monoclinic BeAlH5 (space group C2/c, monoclinic) / HSE / computed bandgap 4.81 eV
rhombohedral K4OsO6 (space group R-3c, rhombohedral) / HSE / computed bandgap 2.78 eV
triclinic W2NCl8 (space group P-1, triclinic) / HSE / computed bandgap 1.10 eV
monoclinic Ba2ZrSe4 (space group P2_1/m, monoclinic) / HSE / computed bandgap 2.76 eV
monoclinic LiCa2BiSe4 (space group P2/m, monoclinic) / HSE / computed bandgap 2.24 eV
monoclinic Co2VSe4 (space group Cm, monoclinic) / HSE / computed bandgap 0.00 eV
monoclinic CsRbBeI4 (space group P2_1/m, monoclinic) / HSE / computed bandgap 5.03 eV
Cd2Zn2Te3Se (space group C2) / GW (G0W0@r²SCAN) / computed bandgap 1.98 eV
tetragonal BaLaMgRuO6 (space group I-4, tetragonal) / r²SCAN / computed bandgap 1.19 eV
tetragonal Rb2CuBr2Cl4 (space group I4/mmm, tetragonal) / HSE / computed bandgap 1.73 eV
triclinic KAg2GeF8 (space group P-1, triclinic) / HSE / computed bandgap 1.39 eV
monoclinic C10H8N8Pt (space group C2/c, monoclinic) / HSE / computed bandgap 2.87 eV
RaThSb2 (space group R-3m) / r²SCAN+rVV10 / computed bandgap 0.34 eV
orthorhombic NiRuRh2 (space group Pmmm, orthorhombic) / HSE / computed bandgap 0.00 eV
hexagonal KZnBe3F9 (space group P-6c2, hexagonal) / HSE / computed bandgap 8.79 eV
BiCuO2 (space group P21/m) / HSE / computed bandgap 1.83 eV
tetragonal Sr2Ir3InSn4 (space group P-4m2, tetragonal) / HSE / computed bandgap 0.00 eV
tetragonal NaFeInF6 (space group P4_2nm, tetragonal) / HSE / computed bandgap 2.68 eV
PrNdZn2Sb2O2 (space group P4mm) / HSE (remark: 4f levels left out) / computed bandgap 0.78 eV
PbLa2Br2 (space group R-3m) / HSE / computed bandgap 0.50 eV
trigonal K2PtF6 (space group P-3m1, trigonal) / HSE / computed bandgap 4.86 eV
ZnSb2F12 (space group P-1) / HSE / computed bandgap 6.57 eV
orthorhombic Nd3TaO7 (space group C222_1, orthorhombic) / HSE (remark: 4f levels left out) / computed bandgap 5.14 eV
monoclinic Sr3InO (space group C2/m, monoclinic) / HSE / computed bandgap 0.00 eV
monoclinic C10H5Cl4NS2 (space group P2_1, monoclinic) / HSE / computed bandgap 3.53 eV
monoclinic CoVBr6 (space group C2/m, monoclinic) / HSE / computed bandgap 1.47 eV
Au4SiBi (space group Cmcm) / r²SCAN / computed bandgap 0.00 eV
Li3Cu4F12 (space group Im-3) / HSE / computed bandgap 1.00 eV
hexagonal K6CdTe4 (space group P6_3mc, hexagonal) / HSE / computed bandgap 2.38 eV; vs experiment: band gap 2.51 eV (powder, optical)
CaFeSnF6 (space group P42nm) / HSE / computed bandgap 4.02 eV
HfZrAl2 (space group P4/mmm) / r²SCAN / computed bandgap 0.00 eV
tetragonal KInSnCl4 (space group I4mm, tetragonal) / HSE / computed bandgap 2.14 eV